Simulation summary

SnGe2Sb2Se6 (space group R3m, no. 160) by rev-vdW-DF2 => density of states within about 0.4 eV of the Fermi level 0.209 states/eV per atom
ordered Sn0.5Ge0.25Si0.25Se2 (space group Pmmm, no. 47) by r²SCAN => density of states within about 0.4 eV of the Fermi level 0.301 states/eV per atom
Zr2TiN3 (space group P21/m, no. 11), biaxially strained by -2% in the (010) plane by GGA-PBEsol => density of states within about 0.4 eV of the Fermi level 0.346 states/eV per atom, energy relative to the unstrained cell 15.76 meV/atom, mean in-plane stress, positive in tension -11.55 GPa
spinel GeFe2O4 by AM05 => density of states within about 0.4 eV of the Fermi level 0.485 states/eV per atom, spin polarisation near the Fermi level -98.76 %, largest spin moment on one atom 3.599 μB [experimental value: ordered moment = 3 μB (for Fe, give or take 0.1, in a non-coplanar order with six propagation vectors, by neutron diffraction, on a single crystal)]